{"compound": "C8H14Cu2N6O5", "space_group": "C2/c", "method": "DFT-HSE06", "calculated band gap [eV]": 3.9}
{"compound": "BaAg2O3", "space_group": "Pmmn", "method": "DFT-HSE06", "calculated band gap [eV]": 0.0}
{"compound": "Ba6Te5", "space_group": "C2/m", "method": "DFT-HSE06", "calculated band gap [eV]": 0.0}
{"compound": "YRhSn3", "space_group": "I4mm", "method": "DFT-r2SCAN", "calculated band gap [eV]": 0.0}
{"compound": "Ce3Al2I2", "space_group": "C2/m", "method": "r2SCAN+rVV10", "calculated band gap [eV]": 0.0}
{"compound": "Hf3Zr2Sb2", "space_group": "C2/m", "method": "DFT-r2SCAN", "calculated band gap [eV]": 0.0}
{"compound": "VW2Se4S2", "space_group": "P3m1", "method": "r2SCAN+rVV10", "calculated band gap [eV]": 0.0}
{"compound": "EuGd2O4", "space_group": "Fd-3m", "method": "DFT-HSE06", "calculated band gap [eV]": 2.1}
{"compound": "BaPtPuO6", "space_group": "P-31c", "method": "DFT-HSE06", "calculated band gap [eV]": 2.0}
{"compound": "YAg3", "space_group": "Pm-3n", "method": "DFT-r2SCAN", "calculated band gap [eV]": 0.0}
{"compound": "KSrPSe4", "space_group": "P21/m", "method": "DFT-HSE06", "calculated band gap [eV]": 2.5}
{"compound": "Sr6PtAg5", "space_group": "Cmmm", "method": "DFT-r2SCAN", "calculated band gap [eV]": 0.0}
{"compound": "ScSeBr", "space_group": "Pmmn", "method": "DFT-HSE06", "calculated band gap [eV]": 2.4}
{"compound": "KPuS2", "space_group": "R-3m", "method": "DFT-HSE06", "calculated band gap [eV]": 1.7}
{"compound": "PaAsS4", "space_group": "C2", "method": "DFT-HSE06", "calculated band gap [eV]": 2.1}
{"compound": "PtF4", "space_group": "Fdd2", "method": "DFT-HSE06", "calculated band gap [eV]": 3.4}
{"compound": "Ba3Pd4Ga4", "space_group": "I-43m", "method": "DFT-r2SCAN", "calculated band gap [eV]": 0.0}
{"compound": "Sc2Ni3CuSi4", "space_group": "P-4m2", "method": "DFT-r2SCAN", "calculated band gap [eV]": 0.0}
{"compound": "Ba2MnF6", "space_group": "P-3m1", "method": "DFT-HSE06", "calculated band gap [eV]": 5.9}
{"compound": "SrSiN2", "space_group": "Pna21", "method": "DFT-HSE06", "calculated band gap [eV]": 4.3, "measured": "SrSiN2 (P21/c): optical gap 4.2 eV (roughly, at an unstated temperature)"}
{"compound": "Li3Np2ZrS6", "space_group": "C2/m", "method": "DFT-HSE06", "calculated band gap [eV]": 0.0}
{"compound": "Rb2CaZn2O4", "space_group": "C2/m", "method": "DFT-HSE06", "calculated band gap [eV]": 3.6}
{"compound": "Rb3Sr2UO6", "space_group": "C2/m", "method": "r2SCAN+U", "calculated band gap [eV]": 2.6}
{"compound": "Sc4AuGa3", "space_group": "P4/mmm", "method": "DFT-r2SCAN", "calculated band gap [eV]": 0.0}